First-principles data

Li₉Ni₄Sn₁₁ (Cmmm) was studied in DFT (r2SCAN), where its volume per atom equals 18.4 Å³/atom.
Within DFT (r2SCAN), W₂Fe₃Si (P6₃/mmc) is found to have a volume per atom of 12.6 Å³/atom.
orthorhombic Sb₂Se₃ (Pnma) was studied in r2SCAN+rVV10, where its volume per atom equals 27.9 Å³/atom. When it is measured, the volume is 26.92 Å³/atom (diffraction).
Within r2SCAN+rVV10, BaMnSe3 (C2/c) is found to have a volume per atom of 25.1 Å³/atom.
Within r2SCAN+rVV10, HgZn2Te2S (Cmc21) is found to have a volume per atom of 26.9 Å³/atom.
Within hybrid DFT (HSE06), TlYS₂ (R3̄m) is found to have a volume per atom of 26.3 Å³/atom.
Hf₂Bi (C2/m) was studied in r2SCAN+D4, where its volume per atom equals 23.3 Å³/atom.
CdGaPS (R3m) was studied in DFT (r2SCAN), where its volume per atom equals 22.5 Å³/atom.